Computed values

r2SCAN+U run on hexagonal SrFeO(BO3) (P-6, no. 174) finished: atomic volume = 12.1 A^3/atom
DFT-PBE run on tetragonal Sc2NiB6 (P4/mbm, no. 127) finished: atomic volume = 9.5 A^3/atom
DFT-r2SCAN run on cubic BaNbO3 finished: atomic volume = 13.8 A^3/atom; vs measured: volume = 13.18 Å³/atom (diffraction)
DFT-PBE run on NaSrAlP2 (P21/c) finished: atomic volume = 23.4 A^3/atom
DFT-r2SCAN run on hexagonal Tl3Mo3Te4 (P63/m, no. 176), no spin finished: atomic volume = 30.0 A^3/atom
DFT-r2SCAN run on Rb2AuSn (Cmcm) finished: atomic volume = 41.6 A^3/atom
r2SCAN+rVV10 run on AgI2 (R-3m) finished: atomic volume = 39.7 A^3/atom
r2SCAN+U+rVV10 run on triclinic Cr2XeF10 (P-1, no. 2) finished: atomic volume = 14.5 A^3/atom